Calculated properties

We ran PET-OMAD-S (machine-learned potential) on K5Cl4I (P4/mmm) and found that its atomic volume is 32.4 Å³/atom.
When barium calcium hafnium oxide (BaCaHf2O6) (P4/mmm) (lattice fixed to that of SrCaHf2O6) is calculated with B3LYP, the calculated energy band gap is 5.59 eV.
When magnesium zinc oxide (Mg3ZnO4) (Pmmm) is calculated with PBEsol, the static k value is 12.7.
When a two-dimensional crystal of titanium diselenide (TiSe2) is calculated with GFN1-xTB (tight binding), the minimum optical phonon frequency ω_min at the Γ point (imaginary modes negative) is 143.7 cm^-1.
When Mg3Si2GeP6 (P31m) is calculated with MACE-MPA-0 (machine-learned potential), the minimum optical phonon frequency ω_min at the Γ point (imaginary modes negative) is 81.76 cm^-1.
When GaAl6PAs6 (Imm2) (+3% shear strain between [010] and [100]) is calculated with PBE, the hole effective mass (harmonic mean over directions) is 0.237 m0, the elastic strain energy is 1.863 meV/atom and the σ_shear is 0.857 GPa.
When MoOSe (P213) is calculated with r²SCAN, the electronic density of states near the Fermi level (within about 0.4 eV) is 0.876 states/eV per atom.
We ran mBJ on AgInSSe (Cc) and found that its hole effective mass (harmonic mean over directions) is 0.459 m0.
We ran LDA on Ga3PAs2 (Pmm2) (+2% biaxial strain in the (100) plane) and found that its hole effective mass (harmonic mean over directions) is 0.073 m0.
We ran PBE on beta-FeB (Pnma) (-2.25% biaxial strain in the (001) plane) and found that its net spin moment is 0.57 μB per atom. Experiment gives unstrained FeB (FeB type, Pnma) a saturation moment per atom of 0.56 μB (bulk magnetic measurements).
We ran LDA on Ga4As3N (P-43m) (remark: doubtful) and found that its electronic density of states near the Fermi level (within about 0.2 eV) is 0.079 states/eV per atom.
When hafnium titanium zirconium selenide (HfTiZr2Se8) (I-42m) is calculated with PBE, the minimum optical phonon frequency ω_min at the Γ point (imaginary modes negative) is -27.06 cm^-1.
When tantalum tungsten molybdenum silicide (TaWMoSi6) (Cm) (under +4.5% shear between [100] and [010]) is calculated with LDA, the electronic density of states near the Fermi level (within about 0.2 eV) is 0.244 states/eV per atom, the elastic strain energy is 18.20 meV/atom and the σ_shear is 9.604 GPa.
We ran r²SCAN on the Nb-W-Mo compound NbW2Mo3 (C2/m) (+0.8% (010) biaxial strain) and found that its electronic density of states near the Fermi level (within about 0.2 eV) is 0.435 states/eV per atom, its elastic strain energy is 2.610 meV/atom and its average in-plane stress (σxx + σyy)/2 (tensile > 0) is 3.286 GPa.
When ReSTe (P-6m2) (at 6 GPa) is calculated with PBE+D3(BJ), the atomic volume is 18.3 Å³/atom. In the lab, ReSTe (F-43m) at ambient pressure shows a volume of 21.19 Å³/atom (diffraction).
We ran PET-OMat-S (machine-learned potential) on Ta2SiN (P4/mmm) and found that its E_form is -0.05 eV/atom.